| Crystal | Space group | Case | Theory | Result | expt. |
|---|---|---|---|---|---|
| AlB2-type NbB₂ | - | -1% [0001] uniaxial strain | PBEsol | resistivity ρ at 300 K 8.1 uOhm cm | unstrained NbB2 (P6/mmm): resistivity 12 μΩ cm (295 K, handbook value) |
| hexagonal NbHfN₂ | P6̄m2 | - | r2SCAN | θD from the mean sound velocity 584.8 K | - |
| GaAl2SbP2 | P3m1 | - | PET-OMat-S+D3(BJ) (machine-learned potential) | C44 27.74 GPa; polycrystalline Poisson's ratio ν (Hill average) 0.294; empirical-model Hv 4.912 GPa; longitudinal wave velocity of the polycrystalline aggregate 5.478 km s⁻¹; aggregate shear-wave velocity VS 2.959 km s⁻¹; θD from the mean sound velocity 346.3 K | - |
| tetragonal CdKP | P4/nmm | - | PBEsol | enthalpy of formation -0.35 eV per atom | - |
| antifluorite Li₂Se | Fm3̄m | P = 4 GPa | r2SCAN+SOC | conduction-band effective mass 0.36 m₀ | - |
| AlNb₂C MAX phase | - | - | LDA | average DOS within approximately ±0.2 eV of the Fermi level 0.398 states/eV per atom | - |
| CaO | - | P = 4 GPa | PBE0@PBE | calculated minimum direct band gap 6.745 eV | CaO (NaCl type, Fm-3m) at ambient pressure: smallest direct gap 6.88 eV (single crystal, 2 K, direct gap at X point) |
| tetragonal SnSi₅ | I4̄m2 | - | r2SCAN | a-axis lattice constant 3.970 angstrom; c lattice constant 16.94 angstrom; D_calc 3.223 g cm⁻³; average nearest-neighbor distance 2.408 angstrom; shortest center-to-vertex distance in the Si coordination polyhedron 2.377 angstrom; largest Si–ligand distance in the first coordination shell 2.549 angstrom | - |
| tetragonal CuZr | P4/nmm | - | PBEsol | average DOS within approximately ±0.2 eV of the Fermi level 0.587 states/eV per atom; average vF 4.965 10⁵ m/s; ħω_p (directional average) 5.068 eV; basal-plane Drude plasma energy ħω_p 5.312 eV; ωp ∥ c 4.540 eV; direction-averaged ρλ 10.31 10⁻¹⁶ Ω m² | - |
| rhombohedral NaN₃ | - | initial symmetry R3m | PBEsol | structural energy difference relative to the R3̄m form 0.00 meV per atom | - |
| ScCuS2 | P3m1 | - | PET-OMAD-S (machine-learned potential) | volume 17.5 Å3/atom | volume 18.40 Å³/atom (diffraction) |
| Li2AgSn | F-43m | - | PBEsol | volume 16.9 Å3/atom | volume 17.58 Å³/atom (diffraction) |
| Mo3ZrN4 | P-6m2 | - | SevenNet-0 (machine-learned potential) | min. optical phonon freq. at Γ (imag. as negative) 45.52 1/cm | - |
| tetragonal Ga₃Ta | I4/mmm | - | LDA | enthalpy of formation -0.24 eV per atom | - |
| antiperovskite Ca₃NGe | - | - | PET-OMAD-S (machine-learned potential) | volume 21.5 Å3/atom | volume 21.53 Å³/atom (diffraction) |
| hexagonal ordered MoSb₀.₅P₀.₅ | P6̄m2 | - | PBEsol | min. optical phonon freq. at Γ (imag. as negative) 165.6 1/cm; 300 K lattice-scattering resistivity in the basal plane 28.00 uOhm cm; phonon contribution to the c-axis resistivity at 300 K 15.62 uOhm cm; electron-phonon coupling constant λ 0.429; electronic mean free path at T = 300 K 4.874 nm | - |
| LiInO2 | I41/amd | +1% biaxial strain in the (001) plane | PBEsol | volume 11.0 Å3/atom | - |
| zinc-blende ZnS | F-43m | - | PBEsol | VRH shear modulus G 34.50 GPa; Young's modulus (Voigt–Reuss–Hill average) 90.32 GPa; C11 106.5 GPa; C12 65.09 GPa; C44 48.61 GPa; highest Γ-point phonon frequency of the simulation cell 323.2 1/cm | shear modulus 33 GPa (cubic, 293 K, polycrystal average from single-crystal data), Young's modulus 74 GPa (polycrystal, standard CVD), C11 104 GPa (cubic, single crystal), C12 62.7 GPa (zinc blende), C44 45.58 GPa (zincblende) |
| body-centered cubic Rb | - | P = 2 GPa | AM05 | average DOS within approximately ±0.2 eV of the Fermi level 0.908 states/eV per atom; average vF 6.322 10⁵ m/s | - |
| rock-salt ZrN | Fm-3m | -2% biaxial strain in the (001) plane | r2SCAN | min. optical phonon freq. at Γ (imag. as negative) 466.6 1/cm; 300 K lattice-scattering resistivity in the basal plane 11.76 uOhm cm; phonon contribution to the c-axis resistivity at 300 K 16.38 uOhm cm; electron-phonon coupling constant λ 0.822; electronic mean free path at T = 300 K 5.259 nm | unstrained ZrN (Fm-3m): resistivity 20 μΩ cm (ceramic), electron–phonon coupling constant 0.67; unstrained ZrN (rock-salt, Fm-3m): resistivity 13.6 μΩ cm (bulk, approximate) |
| Pd | - | P = 15 GPa | r2SCAN | resistivity ρ at 300 K 7.2 uOhm cm | Pd (Fm-3m) at ambient pressure: resistivity 10.8 μΩ cm (293 K) |
| hexagonal RuZr₂Si | P6₃/mmc | - | AM05 | average DOS within approximately ±0.2 eV of the Fermi level 0.748 states/eV per atom | - |
| trigonal RuTaCN | P3m1 | - | PBEsol | C13 177.2 GPa; C33 572.8 GPa; C44 83.19 GPa; ħω_p (directional average) 4.293 eV; basal-plane Drude plasma energy ħω_p 4.704 eV; ωp ∥ c 3.323 eV | - |
| half-Heusler PtHfGe | F4̄3m | under biaxial strain of -1% in the (110) plane | PBEsol | longitudinal wave velocity of the polycrystalline aggregate 4.471 km s⁻¹; aggregate shear-wave velocity VS 2.259 km s⁻¹; θD from the mean sound velocity 283.4 K | - |